Compound, Symmetry, Case, Theory, Remark, Result, measured
NaScCdF₆, "P3, no. 143", -, BLYP, -, computed E_g (direct) 4.742 eV, -
Sr₄Pt, "P2/m, no. 10", -, PBEsol, -, bulk modulus 16 GPa, -
MnTe, Cmc21, +2.4% uniaxial strain along [100], HSE06, -, computed E_gap 3.00 eV, "unstrained MnTe (NiAs type, P63/mmc): band gap = 1.27 eV"
GaIn₃As₄, "P2/m, no. 10", at 6 GPa, HSEsol, -, computed E_gap 0.00 eV, "In0.75Ga0.25As (alloy, F-43m) at ambient pressure: band gap = 0.57 eV (12 K, band-to-band photoluminescence peak)"
NbNi, "P4/nmm, no. 129", -, LDA, -, average DOS within approximately ±0.4 eV of the Fermi level 0.740 states/eV per atom, -
Cd₃SbClI₂, "Pm, no. 6", -, MACE-MPA-0 (machine-learned potential), -, volume per atom 40.5 A^3/atom, -
PbGeTeO₆, "P312, no. 149", -, LDA, doubtful: it includes the strain energy of another functional's geometry, ΔH_f -1.67 eV atom⁻¹, -
Sr₅Se₄Te, "Immm, no. 71", on the lattice of Ba5Se4Te, GW (G0W0@HSE06), -, computed E_gap 3.52 eV, -